First-principles data

## copper
DFT-LDA results
average volume per atom: 11 Å^3/atom
expt.: volume = 11.81 Å³/atom (diffraction)

## rhombohedral NbLaSr2O6 (R-3)
MACE-MPA-0+D3(BJ) (machine-learned potential) results
average volume per atom: 15 Å^3/atom

## trigonal In6N3PAs2 (P31m), 8 GPa
hybrid DFT (HSE06) results
average volume per atom: 19 Å^3/atom

## Sn2Si3 (Cm)
DFT (PBEsol) results
average volume per atom: 25 Å^3/atom

## tetragonal sodium aluminum dioxide (I-42d)
DFT (PBEsol) results
average volume per atom: 12 Å^3/atom

## orthorhombic NiRhCa (Imma)
DFT (PBEsol) results
average volume per atom: 16 Å^3/atom

## orthorhombic Ni2TaTiSi2 (Amm2)
TM results
average volume per atom: 13 Å^3/atom

## hexagonal ordered Cu3In0.5Al0.5 (P-6m2)
PET-OMAD-S (machine-learned potential) results
average volume per atom: 13 Å^3/atom

## tetragonal GaIn3Sc4Sr4 (I4mm), +1% [110] uniaxial strain
optPBE-vdW results
average volume per atom: 32 Å^3/atom

## orthorhombic Pd2Ta (Cmcm)
SevenNet-0 (machine-learned potential) results
average volume per atom: 16 Å^3/atom
expt.: Pd2Ta (Immm): volume = 15.36 Å³/atom (diffraction)

## tetragonal InAu (P4/nmm)
PET-OMAD-S (machine-learned potential) results
average volume per atom: 20 Å^3/atom

## orthorhombic VSiC2 (Pmn21)
MACE-MPA-0 (machine-learned potential) results
average volume per atom: 11 Å^3/atom

## rhombohedral Pb2Cd3STe4 (R3m)
DFT (r2SCAN) results
average volume per atom: 37 Å^3/atom

## rhombohedral CdK4As2 (R-3m), 4 GPa
DFT (PBEsol) results
average volume per atom: 31 Å^3/atom
expt.: CdK4As2 (R-3m) at ambient pressure: volume = 38.42 Å³/atom (diffraction)

## orthorhombic Na2GeClBr3 (Immm)
hybrid DFT (HSE06) results
average volume per atom: 31 Å^3/atom

## tetragonal CrRb2F5 (P4/mmm)
DFT (r2SCAN) results
average volume per atom: 19 Å^3/atom
expt.: CrRb2F5 (Pnma): volume = 16.11 Å³/atom (diffraction)

## tetragonal WTi2Si2 (P4/mbm)
DFT (PBEsol) results
average volume per atom: 14 Å^3/atom

## tetragonal ordered HgS0.4Te0.6 (I-4m2)
WC results
average volume per atom: 30 Å^3/atom

## tetragonal Hg2LiBSe4 (I-4)
DFT (r2SCAN) results
average volume per atom: 23 Å^3/atom

## Ni2Co3Pd (P-6m2)
HISS results
remark: doubtful: the run may have ended in a false, metastable or unconverged electronic or spin state
average volume per atom: 13 Å^3/atom

## tetragonal Ni3Nb2Mg (P4/mmm), +1.6% isotropic strain within the (001) plane
hybrid DFT (HSE06) results
average volume per atom: 14 Å^3/atom

## rhombohedral Zn2Hg2Cd3S7 (R3m)
PET-OMat-S (machine-learned potential) results
average volume per atom: 25 Å^3/atom

## tetragonal CuPt2Co (P4/mmm)
EAM (force field) results
average volume per atom: 13 Å^3/atom

## zinc monoxide, +1% [1-100] uniaxial strain
optB88-vdW results
average volume per atom: 12 Å^3/atom
expt.: unstrained ZnO (P63mc): volume = 11.90 Å³/atom (293 K, diffraction)